Crystal; Symmetry; System; Functional; Remark; Result; experiment
Ru₂CoNi; P2/m; -; WC; -; magnetic moment per atom 0.67 Bohr magnetons per atom; -
ordered Mg₀.₅Zn₀.₅O; Fd3̄m; -; r2SCAN+rVV10; doubtful: it includes the strain energy of another functional's geometry; E − E(R3̄m ordering) -0.105 meV/atom; -
K₂AgBi; Cmcm; +0.75% uniaxial strain along [100]; DFT-PBE; -; volume 37.2 Å³/atom; unstrained K2AgBi (C2221): volume = 35.01 Å³/atom (diffraction)
BiGaS3; R3c; at 0.5 GPa; PBE0@PBE; -; calculated bandgap 1.96 eV; -
NaVO₂; C2/m; +0.8% biaxial strain in the (100) plane; r2SCAN+rVV10; -; magnetic moment per atom 0.00 Bohr magnetons per atom; -
WMoNi₃Al₇; P312; -; DFT-PBE; -; "mass density 6.325 g/cm^3; ⟨dNN⟩ 2.640 Å; length of lattice vector a 4.789 Å; c 8.524 Å; mean Ni-site bond distance (CN = 12) 2.708 Å"; -
Mg₂CdZn₃Se₆; P3m1; -0.5% biaxial strain in the (11-20) plane; DFT-PBEsol; -; calculated direct gap Eg,dir 1.062 eV; -
VMoN2; P-3m1; -1.5% biaxial strain in the (0001) plane; DFT-PBEsol; without LO-TO splitting; highest Γ-point phonon frequency 665 cm-1; -